Calculated properties

GGA-PBEsol gives SnGe (F-43m) (ε_biax = -1.5% in the (110) plane) an average volume per atom of 28.0 Å^3/atom.
GGA-PBEsol gives NiAs-type MgTe (P63/mmc) an average volume per atom of 25.8 Å^3/atom. In experiments on MgTe (P63mc), the volume is 33.00 Å³/atom (diffraction).
GGA-PBEsol gives Cr2Fe (Cmcm) an average volume per atom of 11.0 Å^3/atom.
optB88-vdW predicts that TaBiO4 (C2) has an average volume per atom of 15.6 Å^3/atom. When TaBiO4 (Pnna) is measured, the volume is 13.72 Å³/atom (diffraction).
LDA predicts that Cd3Mg (Pm-3m) has an average volume per atom of 19.5 Å^3/atom. When Cd3Mg (P63/mmc) is measured, the volume is 21.22 Å³/atom (diffraction).
HSE gives GaAl2Zn6V3 (C2/m) (at a pressure of 2 GPa) an average volume per atom of 13.7 Å^3/atom.
HSEsol predicts that Rh4Zr4Zn3Mg (I4mm) has an average volume per atom of 16.2 Å^3/atom.
LDA predicts that WV (P4/nmm) has an average volume per atom of 14.0 Å^3/atom.
r²SCAN+rVV10 predicts that AlCu2Ni2 (I4/mmm) has an average volume per atom of 11.2 Å^3/atom.
GGA-PBEsol predicts that SrNa2AsF (P4/mmm) has an average volume per atom of 20.9 Å^3/atom.
HSE predicts that SnLiCsBr4Cl2 (C2) (ε_biax = -1% in the (001) plane) has an average volume per atom of 36.1 Å^3/atom.
r²SCAN predicts that TiLaMg6 (P4/mmm) (remark: not the ground state) has an average volume per atom of 23.8 Å^3/atom.